First-principles data

Within DFT-PBEsol, Cu₄NiU (F4̄3m, no. 216) is found to have a lowest optical phonon frequency at Γ (imaginary shown as negative) of 96.01 1/cm.
CuLiRbAs (P2₁/m, no. 11) (under biaxial strain of +1% in the (001) plane) was studied in DFT-HSE06, where its calculated band gap equals 1.33 eV.
AuSbTe (C2/c, no. 15) was studied in DFT-r2SCAN (remark: doubtful), where its harmonic average of the effective mass of holes over crystal directions equals 0.206 m0.
Within DFT-HSE06, VPd4Si5 (P3m1) is found to have a V/N of 15.8 Å³ per atom.
Within DFT-HSE06, Bi₂SrO₆ (P3̄1m, no. 162) (+3% [112̄0] uniaxial strain) is found to have a strong-absorption onset (α = 10 μm⁻¹) of 3.373 eV, a reflectance R at λ = 589 nm of 12.82 %, a 589 nm refractive index of 2.116, a k (589 nm) of 0.000, a 193 nm refractive index of 1.972 and a k (193 nm) of 0.603.
Within DFT-PBEsol, Bi₂Ti₃Sb (Cmcm, no. 63) is found to have a lowest optical phonon frequency at Γ (imaginary shown as negative) of 40.42 1/cm.
MnLiTl₂H₆ (P3̄m1, no. 164) was studied in r²SCAN+SOC, where its mean density of states in a window of roughly ±0.2 eV centred on E_F equals 0.155 states/eV per atom, its largest local magnetic moment (spin contribution) equals 2.082 μ_B and its maximum on-site orbital magnetic moment (absolute value) equals 0.019 μ_B.
Al₅CoIr₄ (P4/mmm, no. 123) (under biaxial strain of +2.4% in the (001) plane) was studied in DFT-r2SCAN, where its perpendicular strain ε_⊥ along the (001) normal equals -1.614 %.
TiHfSr₂O₆ (I4/m, no. 87) (strained +4.5% in shear between [001] and [110]) was studied in DFT-PBEsol (remark: doubtful), where its harmonic average of the effective mass of holes over crystal directions equals 1.883 m0.
ScAgTeS (I2₁2₁2₁, no. 24) was studied in DFT-r2SCAN, where its V/N equals 28.6 Å³ per atom.
Within BEEF-vdW, AlSc₃YN₅ (Imm2, no. 44) is found to have a calculated band gap of 0.40 eV.
titanium diselenide (R3̄m, no. 166) (under biaxial strain of +1.6% in the (0001) plane) was studied in r²SCAN+D3(BJ), where its perpendicular strain ε_⊥ along the (0001) normal equals -0.819 %.
Within MACE-MPA-0 (machine-learned potential), PbSnAlLiO₆ (R3, no. 146) is found to have a G_H of 70.10 GPa, a VRH Young's modulus of 171.7 GPa, a stiffness matrix element C11 of 233.0 GPa, a stiffness matrix element C12 of 83.98 GPa, a stiffness matrix element C13 of 42.11 GPa and a stiffness matrix element C33 of 161.3 GPa.
MoNb9 (P4/mmm) was studied in BEEF-vdW, where its mean density of states in a window of roughly ±0.2 eV centred on E_F equals 1.397 states/eV per atom.
Cu₂Rh₆Ca₃Ba (R3m, no. 160) was studied in SOGGA11, where its mean density of states in a window of roughly ±0.4 eV centred on E_F equals 0.957 states/eV per atom.
Within PBEsol+DMFT, W₃CrTa₄N₄ (I4mm, no. 107) (under biaxial strain of -1.5% in the (001) plane) is found to have a largest screened d-shell local moment in the paramagnetic phase of 0.125 μ_B, a max. instantaneous d moment of 1.842 μ_B and an effective mass enhancement of 1.061.
Within DFT-HSE06, InBa₂O₃F (P4/nmm, no. 129) is found to have a unit cell dimension a of 4.174 Å, a lattice constant c of 13.94 Å, a density ρ of 6.241 g/cm3 and an average nearest-neighbor distance of 2.339 Å.
Within rVV10, C₄₀H₄₂ (P1̄, no. 2) (pressure: 1 GPa) is found to have a V/N of 8.3 Å³ per atom. As measured, C40H42 (P-1) at ambient pressure has a volume of 9.01 Å³/atom (100 K, diffraction).
Within GW (G0W0@r²SCAN), Sc₂S₂Se (R3m, no. 160) is found to have a calculated minimum direct band gap of 3.212 eV.
C₂H₇N₃O₂ (P1̄, no. 2) (pressure: 4 GPa) was studied in r²SCAN+D3(BJ), where its ΔV/V_0 equals -11.13 %.
Within PBE0-1/3, In2Al5P6As (R3m) is found to have a calculated minimum direct band gap of 3.976 eV and a median optical transition energy of 6.631 eV.
Within HISS, Cd₂Ba (Imma, no. 74) is found to have a V/N of 32.6 Å³ per atom.
Pd₂Pt₇ (P3̄1m, no. 162) was studied in PET-OMat-S (machine-learned potential), where its G_H equals 40.42 GPa, its VRH Young's modulus equals 114.5 GPa, its stiffness matrix element C11 equals 298.0 GPa, its stiffness matrix element C12 equals 198.0 GPa, its stiffness matrix element C13 equals 186.2 GPa and its stiffness matrix element C33 equals 306.5 GPa.
Within rev-vdW-DF2+SOC, nickel trichloride (R3̄, no. 148) is found to have a largest local magnetic moment (spin contribution) of 0.677 μ_B and a maximum on-site orbital magnetic moment (absolute value) of 0.053 μ_B.
Within PBEsol+SOC, CoZr₂As₂ (P6₃/mmc, no. 194) is found to have a net magnetic moment μ of 0.11 μ_B/atom.
Within DFT-HSE06, beta-plutonium sesquioxide (+1.2% [112̄0] uniaxial strain) (remark: doubtful) is found to have a calculated band gap of 1.55 eV.
MoWNbS₆ (P3m1, no. 156) (+3% [112̄0] uniaxial strain) was studied in r²SCAN+D3(BJ), where its unit cell dimension a equals 3.227 Å, its lattice constant c equals 18.16 Å, its density ρ equals 5.625 g/cm3, its average nearest-neighbor distance equals 2.416 Å, its shortest S–neighbor distance in the first coordination shell equals 2.401 Å and its largest S–ligand distance in the first coordination shell equals 2.461 Å.
Within DFT-PBEsol, IrZnCsCl₆ (P312, no. 149) is found to have a V/N of 29.0 Å³ per atom.
Within DFT-r2SCAN, Ba2GeO4 (P21/c) is found to have an electron effective mass m* of 0.41 m0.
Within DFT-HSE06, Fe₂Si₈As₃P₅ (P1, no. 1) (P1-type order, 47% pairs of dissimilar atoms) is found to have a V/N of 16.5 Å³ per atom.
Within r²SCAN+rVV10, HgYSTe (R3̄m, no. 166) is found to have a V/N of 27.9 Å³ per atom.
AlCuF₄ (P4̄3m, no. 215) (pressure: 4 GPa) was studied in DFT-r2SCAN (remark: doubtful), where its harmonic average of the effective mass of holes over crystal directions equals 9.238 m0.